When Al2O3 (R-3c) is measured, the volume is 8.50 Å³/atom (diffraction). Within r2SCAN, sapphire (Al₂O₃) is found to have a volume of 8.5 Å³ per atom.
The (001) surface of TbZr2Ru3 (P4/mmm) was studied in RPBE, where its adsorption energy of H by RPBE equals -0.76 eV, its adsorption energy of OH by RPBE equals -1.47 eV and its adsorption energy of H less that of OH by RPBE equals 0.71 eV.